Computed values

Task: estimate the DFT-r2SCAN result for orthorhombic tantalum niobium oxide TaNbO4 (space group No. 65).
Answer: calculated VBM–CBM gap 0.00 eV

Q: What does GW (G0W0@PBE) give for rock-salt MgSe (space group Fm-3m) (+2.4% biaxial strain in the (111) plane)?
A: The calculated VBM–CBM gap is 2.66 eV.
In experiments on unstrained MgSe (zinc blende, F-43m), the band gap is 4.05 eV (300 K).

Q: What does HSE06@PBE give for rhombohedral Sn2SeTe (space group No. 166) (remark: doubtful: the step to a band edge, which was taken from another method's bands, may not hold here)?
A: The calculated VBM–CBM gap is 0.00 eV.

Q: What does PBE+D3 give for monoclinic NaH4BO4 (space group No. 14) (at 2 GPa)?
A: The calculated VBM–CBM gap is 5.35 eV.

Task: estimate the MS2 result for trigonal C5Si (space group No. 156).
Answer: calculated VBM–CBM gap 1.71 eV

Q: What does DFT-PBEsol give for trigonal scandium gallium aluminum nitride ScGa2AlN4 (space group No. 156)?
A: The calculated VBM–CBM gap is 2.59 eV.

Q: What does GW (G0W0@PBE) give for fluorite-type SrCl2 (space group No. 225) (under biaxial strain of +2% in the (001) plane, other dimensions fixed)?
A: The calculated VBM–CBM gap is 7.41 eV.
Experimentally, unstrained SrCl2 (Fm-3m) has a band gap of 7.5 eV (Cl K and L2).

Q: What does r²SCAN0 give for anatase TiO2 (space group I41/amd)?
A: The calculated VBM–CBM gap is 4.78 eV.
Experiment gives TiO2 (I41/amd) a band gap of 3.15 eV (anatase).

Q: What does DFT (LDA) give for trigonal W2SSe3 (space group No. 164) (P-3m1 ordering, 20% unlike pairs)?
A: The calculated VBM–CBM gap is 0.69 eV.

Q: What does DFT-HSE06 give for trigonal WMoSeTe2S (space group No. 156)?
A: The calculated VBM–CBM gap is 0.97 eV.

Task: estimate the WC result for WMoN2 (space group P-3m1) (+1% biaxial strain in the (0001) plane).
Answer: calculated VBM–CBM gap 0.00 eV

Q: What does PBE+D3(BJ) give for monoclinic zirconium tin selenide ZrSnSe4 (space group No. 12) (uniaxial [001] strain of +2%, laterally clamped)?
A: The calculated VBM–CBM gap is 0.00 eV.

Task: estimate the DFT-r2SCAN result for orthorhombic barium calcium titanium oxide BaCa2Ti3O9 (space group No. 65).
Answer: calculated VBM–CBM gap 2.25 eV

Q: What does DFT-HSE06 give for monoclinic lead cadmium telluride PbCdTe2 (space group No. 12) (ε_biax = -1.5% in the (001) plane)?
A: The calculated VBM–CBM gap is 0.34 eV.

Task: estimate the DFT-PBE result for SnSi7C8 (space group R3m) (+3% biaxial strain in the (0001) plane).
Answer: calculated VBM–CBM gap 0.97 eV

Q: What does DFT-PBE give for monoclinic Ta-Nb-Bi compound TaNbBi2 (space group No. 5)?
A: The calculated VBM–CBM gap is 0.00 eV.

Task: estimate the DFT-PBE result for a 2D form of indium selenide InSe (uniaxially strained in-plane by -0.8%, normal to a shortest lattice vector).
Answer: calculated VBM–CBM gap 1.41 eV

Task: estimate the DFT-PBEsol result for trigonal molybdenum tungsten telluride MoWTe4 (space group No. 164).
Answer: calculated VBM–CBM gap 0.69 eV

Task: estimate the mBJ result for Ga2AlAs3 (space group P63mc).
Answer: calculated VBM–CBM gap 1.70 eV

Task: estimate the DFT (LDA) result for 3R-MoSe2 (space group R3m) (+2% biaxial strain in the (0001) plane).
Answer: calculated VBM–CBM gap 0.64 eV
When MoSe2 (R3m) is measured, the optical gap is 1.54 eV (nanostructure, 1 layer, photoluminescence).

Q: What does GW (G0W0@PBEsol) give for rock-salt MgS (space group No. 225) (ε_biax = +2% in the (001) plane)?
A: The calculated VBM–CBM gap is 4.00 eV.

Task: estimate the DFT-PBE result for tetragonal sodium manganese arsenide Na7MnAs4 (space group No. 111) (at 1 GPa).
Answer: calculated VBM–CBM gap 0.00 eV

Q: What does HSEsol give for rhombohedral barium strontium hafnium oxide BaSrHf2O6 (space group No. 160)?
A: The calculated VBM–CBM gap is 5.14 eV.

Q: What does PBE+D3(BJ) give for monoclinic hafnium zirconium selenide HfZr2Se6 (space group No. 12) (uniaxially strained by +0.8% along [100]) (remark: doubtful: the gap is so narrow that the bands may be crossed or inverted)?
A: The calculated VBM–CBM gap is 0.09 eV.